Calculated properties

rhombohedral CGa2S (#160), (11-20) facet, 10.5-Å-thick slab by HSE06 -> ionization energy 5.49 eV
PtBi2 (I4/mmm), (100) surface, 8.5 Å film by LDA (VWN) (remark: doubtful: it includes the strain energy of another functional's geometry) -> surface energy 0.76 J/m²
ordered InTe0.5S0.5, two-dimensional crystal by PBEsol -> ionization energy 5.74 eV
orthorhombic titanium monosilicide (#65), (010) facet, 8.4-Å-thick slab by PBEsol -> density of states within about 0.2 eV of the Fermi level 0.873 states/eV per atom
monoclinic Au3Cd2 intermetallic (#12), (001) facet, 9.5-Å-thick slab by revPBE (remark: doubtful: it includes the strain energy of another functional's geometry) -> surface energy 0.71 J/m²
orthorhombic iridium palladium silicide (IrPdSi2) (#31), (100) facet, 3.5-Å-thick slab by PBEsol -> density of states within about 0.4 eV of the Fermi level 0.596 states/eV per atom
Ir4AlGa3 (Im-3m) by PBE (remark: doubtful: it includes the strain energy of another functional's geometry) -> energy of mixing from IrGa and IrAl in the Pm-3m structure 11.11 meV/atom
hexagonal diamond Si (P63/mmc), (0001) surface, 15.9 Å film, hydrogen-capped by HSE06 -> computed smallest direct gap 1.897 eV; vs measured: bulk Si (diamond, Fd-3m): smallest direct gap = 3.4 eV (approximate)
rock-salt GeC (Fm-3m), (001) surface, 4.3 Å film by revPBE (remark: doubtful: it includes the strain energy of another functional's geometry) -> surface energy 0.53 J/m²
rhombohedral Zr2IrAuSn2 intermetallic (#160), (11-20) facet, 11.3-Å-thick slab by PBEsol -> computed band gap 0.00 eV
AlIn3AsSb3 (R3m) by PBEsol -> formation energy -0.10 eV per atom
orthorhombic scandium hafnium iron telluride (Sc3Hf3FeTe2) (#38) by MACE-MPA-0 (machine-learned potential) -> volume 21.5 Å³ per atom
orthorhombic HO2Sc (#36) by rev-vdW-DF2 -> lattice constant a 3.254 Å, lattice constant b 12.88 Å, lattice constant c 4.039 Å, density 3.059 g/cm³, mean distance to the nearest neighbour 1.544 Å, mean spacing of the layers 6.442 Å; vs measured: HO2Sc (orthorhombic, Cmcm): density = 3020 kg/m³, or 3.02 g/cm³
VTiCN (R3m), O substituting for N, 25% O by PBEsol -> lattice constant a 2.954 Å, lattice constant c 14.55 Å, mean distance from the doped site to its 6 nearest neighbours 2.189 Å, change in volume per atom 0.914 %
orthorhombic Ta3Al5 intermetallic (#47) by r2SCAN -> density of states within about 0.4 eV of the Fermi level 0.441 states/eV per atom
willemite-II silicon nitride by PBE0 -> computed widest gap near the Fermi level 6.228 eV, computed gap between filled and empty levels 6.228 eV; vs measured: Si3N4 (amorphous): band gap = 5.0 eV (stoichiometric)
Pt2SSe3 (P2/m), sheet, 2 layers by PBEsol -> computed band gap 0.00 eV
trigonal ordered In0.5Ga0.5Sb (#156) by PBEsol -> volume 31.5 Å³ per atom
CuAu-ordered In0.5Ga0.5P by PET-MAD-S 1.6+D3(BJ) (machine-learned potential) -> bulk modulus 74 GPa
orthorhombic ordered Ta0.5Nb0.5N (#38), (100) facet, 13.3-Å-thick slab by PW91 -> work function 4.21 eV
trigonal thallium gallium disulfide (#156), two-dimensional crystal, number of layers: 1 by LDA (remark: doubtful: it includes the strain energy of another functional's geometry) -> formation energy -0.39 eV per atom
HfSnO4 (Pnc2) by HSEsol -> computed smallest direct gap 4.720 eV
rhombohedral Be5O4S (#160), V_{Be}^0 (site 4 of 5), periodic cell with 40 atoms by PBEsol -> mean outward shift of the defect site's first shell of neighbours 0.136 Å, largest shift of a host atom 0.235 Å
hexagonal Y3Cu2 intermetallic (#176) by PBE -> density of states within about 0.4 eV of the Fermi level 1.119 states/eV per atom
tetragonal AlB2N3 (#119), (100) facet, 4.1-Å-thick slab by PBEsol+D3 (remark: doubtful: it includes the strain energy of another functional's geometry) -> surface energy 3.20 J/m²
rhombohedral scandium indium oxide (ScIn3O6) (#146), Pb_{In} (site 3 of 3), 1 in every 12 substituted by LDA -> net spin moment of the cell 0.924 μB, largest spin moment on one atom 0.210 μB
tetragonal sodium tetrasulfide (#122), Se_{S} (4-fold site), 1 in every 16 substituted by PBE -> substitution energy 0.10 eV
rutile germanium dioxide (#136) by LDA -> computed band gap 1.98 eV; vs measured: band gap = 4.68 eV (rutile, 10 K, optical absorption)
trigonal magnesium silicon arsenide (#156), (11-20) facet, 6.0-Å-thick slab by PBEsol+D3(BJ) (remark: doubtful: it includes the strain energy of another functional's geometry) -> surface energy 0.68 J/m²
Rb4PdPtC4 (C2/m) by PBE -> mean distance from Pd to its 2 nearest neighbours 2.004 Å, mean distance from Pt to its 2 nearest neighbours 1.983 Å
monoclinic ordered K0.8Na0.2Cl (#12), (100) facet, 6.4-Å-thick slab by PBE+D3(BJ) -> electron affinity 1.95 eV
tetragonal sodium iron arsenide (#129), (100) facet, 9.7-Å-thick slab by PBEsol (remark: doubtful) -> mean distance to the nearest neighbour 2.499 Å, distance between the film's outermost nuclei 8.580 Å, shortest distance between two atoms 2.250 Å